Simulation summary

Crystal, Space group, Case, Theory, Result, experiment
BiFeLa₃, "R3m, rhombohedral", -2% (0001) biaxial strain, LDA, density of states N(E) averaged over approximately E_F ± 0.2 eV 0.845 states/eV per atom; strain energy 8.923 meV/atom; average of the two in-plane principal stresses (tension taken as positive) -2.630 GPa, -
columbium carbide, "P6̄2m, hexagonal", -, r2SCAN, mean atomic volume 12.2 Å3/atom, NbC (Fm-3m): volume 11.16 Å³/atom (diffraction)
Nb₅Ru, "P4/mmm, tetragonal", -, PET-MAD-S 1.6 (machine-learned potential), formation energy -0.11 eV/atom, -
CsKTe, "F4̄3m, cubic", -, HSE06+BSE, E_b (lowest direct exciton) 0.558 eV; spectral position of the lowest-energy bright exciton 2.370 eV, -